* AlNbC2 in R-3m, rhombohedral: PBEsol θD from elastic constants 746.5 K
* YB6 in Pm-3m, cubic, at 10 GPa: PBEsol electron-phonon coupling strength λ 0.810, electron mean free path λ (300 K) 4.972 nm; vs expt.: YB6 (hexaboride, Pm-3m) at ambient pressure: electron–phonon coupling constant = 0.9 (single crystal, tunnelling, tunneling spectroscopy)
* Ti in P6/mmm, hexagonal: PBEsol (remark: without LO-TO splitting) highest phonon wavenumber at q = 0 (without LO–TO splitting) 224 cm^-1
* Sc2GaN3 in P-3m1: HSE06 calculated direct gap Eg,dir 3.223 eV
* alpha-Zr in P63/mmc, at 6 GPa: PBEsol wavenumber of the lowest-lying optical phonon at the Brillouin zone centre (negative if imaginary) 56.01 cm^-1, phonon-limited in-plane resistivity ρab at 300 K 51.80 μΩ cm, phonon-limited resistivity along the c axis at 300 K 39.92 μΩ cm, electron mean free path λ (300 K) 2.917 nm; vs expt.: Zr (P63/mmc) at ambient pressure: resistivity = 41 μΩ cm (293 K, soft); Zr (α, hcp, P63/mmc) at ambient pressure: resistivity = 42.1 μΩ cm (293 K)
* NaCuSi in P63/mmc, hexagonal: PET-MAD-S 1.6 (machine-learned potential) Hill shear modulus 16.79 GPa, isotropic Young's modulus in the Voigt–Reuss–Hill (VRH) scheme 44.74 GPa, stiffness matrix element C11 108.7 GPa, stiffness matrix element C12 84.68 GPa, stiffness matrix element C13 16.55 GPa, stiffness matrix element C33 39.44 GPa
* CdS in P63/mmc: LDA (remark: doubtful: it includes the strain energy of another functional's geometry) relative energy vs. the wurtzite polymorph 123.5 meV/atom
* NbMoGe4 in P4/mmm, tetragonal: PET-OMat-S (machine-learned potential) stiffness matrix element C44 121.4 GPa, Voigt-Reuss-Hill Poisson ratio ν_VRH 0.196, longitudinal acoustic velocity (polycrystalline average) 5.807 km s⁻¹, transverse sound velocity vt of the polycrystalline aggregate 3.570 km s⁻¹, θD from elastic constants 465.5 K
* Sr4Cl7F in P-43m: vdW-DF-C09 maximum zone-centre phonon frequency ω_max of the modelled cell 223.5 cm^-1
* InAl2Sb3 in I-4m2, tetragonal: r²SCAN+D3(BJ) (remark: doubtful) me* 0.09 m0
* β-SiC, at 3 GPa: GFN1-xTB (tight binding) hole effective mass mh* harmonically averaged over directions 0.726 m0; vs expt.: SiC (3C, F-43m) at ambient pressure: hole mass = 0.45 m_e
* Al2PAs in I-42d, tetragonal: r2SCAN (remark: doubtful: it includes the strain energy of another functional's geometry) enthalpy of formation -0.7 eV/atom